Simulation summary

## FeSi-type RhGe, As dopant on a Ge site, sublattice concentration 1/16
PBEsol results
ΔE_sub: 0.65 eV

## Lu2TaNbO8 in #3, neutral vacancy on the Lu sublattice (site 1 of 2), simulation box of 24 atoms
PBEsol results
remark: doubtful: the moment doesn't fit the electron count, so bands are partly filled on this k-mesh
M_tot per cell: 1.817 μ_B
largest on-site spin moment: 0.434 μ_B

## Fe in #225, (001) facet, 8.5-Å-thick slab
PBEsol results
remark: doubtful
⟨dNN⟩: 2.355 angstrom
distance between the top and bottom atomic planes of the slab: 6.668 angstrom
shortest interatomic distance: 2.342 angstrom

## V2ZnAl in #123, (110) facet, 3.7-Å-thick slab
PBEsol results
calculated energy gap: 0.00 eV

## Sb2Te3 in #62, nanosheet, 1-layer
revPBE+D3(BJ) results
cleavage energy: 0.77 J/m^2

## HfSiO4 in I41/amd, (110) surface, 7.0 Å film
PW91 results
remark: doubtful: it includes the strain energy of another functional's geometry
surface energy γ: 1.20 J/m^2

## Hf2Ti3CN4 in #160
PBE results
electronic DOS in a window of about ±0.4 eV centered on the Fermi energy: 0.355 states/eV per atom

## pyrochroite H2MnO2 in P-3m1, sheet, 3 layers
rev-vdW-DF2 results
remark: not the ground state
net magnetic moment μ: 1.00 Bohr magnetons per atom

## α-cristobalite SiO2 in P43212
PBEsol results
length of lattice vector a: 5.014 angstrom
c lattice constant: 6.976 angstrom
ρ_calc: 2.275 g/cm³
⟨dNN⟩: 1.630 angstrom
shortest interatomic distance: 1.630 angstrom
lab value: a = 4.971, c = 6.928 Å (α-cristobalite), density = 2.3 g/cm³ (cristobalite, listed as specific gravity)

## alpha-GeSe in #62, nanosheet, 2 layers thick
r²SCAN results
electron affinity: 3.47 eV
lab value: GeSe (Pnma): electron affinity = 4.27 eV (ionisation energy less the band gap)

## Ga4Al2N5P in P3m1
r2SCAN+rVV10 results
electronic DOS in a window of about ±0.4 eV centered on the Fermi energy: 0.039 states/eV per atom

## AlSe in #12, nanosheet, 1-layer
r2SCAN+D3(BJ) results
cleavage energy: 0.22 J/m^2

## TaNbC2 in #123, (110) facet, 6.6-Å-thick slab
PW91 results
workfunction: 3.55 eV

## TaNbP2 in #44, (010) facet, 6.7-Å-thick slab
r²SCAN results
⟨dNN⟩: 2.445 angstrom
distance between the top and bottom atomic planes of the slab: 5.260 angstrom
shortest interatomic distance: 2.375 angstrom

## ZrO2, film, in (100) orientation,, approximately 8 Å thick
PBEsol results
length of lattice vector a: 5.050 angstrom
unit cell dimension b: 5.070 angstrom
⟨dNN⟩: 2.018 angstrom
z_max − z_min of the atomic positions: 7.161 angstrom

## Mg6SiGe2 in #71, (001) facet, 13.5-Å-thick slab
PBE results
ionization potential: 3.61 eV

## Ti2InN3 in #164, neutral In-on-Ti antisite defect, 24-atom simulation cell, with respect to the elemental phases
PBE results
remark: doubtful: it includes the strain energy of another functional's geometry
formation energy E_f: 6.07 eV

## SnGeSi6 in #8
r²SCAN results
bulk modulus: 84 GPa

## K2GeF6 in #147, neutral vacancy on the K sublattice, 27-atom simulation cell, with respect to the elemental phases
PBEsol results
formation energy E_f: 7.05 eV

## Si, (111) facet, H-terminated 12.6 Å slab
r²SCAN results
electron affinity: 3.73 eV

## Cd2NF in #166
PET-MAD-S 1.6 (machine-learned potential) results
remark: without LO-TO splitting
highest-frequency Γ mode without LO–TO splitting: 418 cm-1

## Ga2Al2AsSb3 in R3m
PBEsol results
length of lattice vector a: 4.268 angstrom
c lattice constant: 41.86 angstrom

## BaTiO3 in #25, C dopant on an O site (site 1 of 3), +1.5% equibiaxial strain parallel to (100), C doping level 8.33%
PBEsol results
length of lattice vector a: 4.006 angstrom
unit cell dimension b: 4.019 angstrom
c lattice constant: 4.097 angstrom
mean dopant-site bond length (CN = 2): 2.090 angstrom
per-atom volume change ΔV/V0: 2.179 %

## InAlAsP in P3m1, (11-20) surface, 8.2 Å film
r²SCAN results
electron affinity: 3.69 eV

## MnBi in #194, (10-10) facet, 11.0-Å-thick slab
r²SCAN results
remark: doubtful
spin polarisation of the electronic states near the Fermi level: -3.35 %

## ZrSn3S8 in #10, nanosheet, 2 layers thick
LDA results
calculated direct gap Eg,dir: 1.003 eV

## In2TeSe in #8
r2SCAN+D3(BJ) results
mean atomic volume: 33.0 Å³/atom

## YGa3 in P63/mmc, neutral Y vacancy, 24-atom cell, Ga-rich
PBE results
remark: doubtful: it includes the strain energy of another functional's geometry
formation energy E_f: 0.52 eV

## α-MoSi2 in I4/mmm, (001) surface, 7.9 Å film
LDA results
remark: doubtful: it includes the strain energy of another functional's geometry
surface energy γ: 2.57 J/m^2

## TlAlF4 in #140, S dopant on a F site (1-fold site), sublattice concentration 1/16
PBEsol results
length of lattice vector a: 5.063 angstrom
per-atom volume change ΔV/V0: 5.309 %

## hexagonal InGaO3 in P63/mmc, (10-10) surface, 5.8 Å film
PET-OMat-S (machine-learned potential) results
surface energy γ: 0.76 J/m^2

## Zr2CN in #129, (100) facet, 8.2-Å-thick slab
PBEsol results
⟨dNN⟩: 2.200 angstrom
distance between the top and bottom atomic planes of the slab: 6.467 angstrom
shortest interatomic distance: 2.141 angstrom